DFT results

With r²SCAN-L, we obtain for VIrAl2 (P4/mmm) a volume of 14 Å³ per atom.
Experiment gives Mg2Si (Fm-3m) a highest zone-centre phonon of 267 cm⁻¹ (at 300 K). With PBEsol, we obtain for Mg2Si (Fm-3m) (remark: without LO-TO splitting) a highest zone-center phonon frequency of 282 cm⁻¹.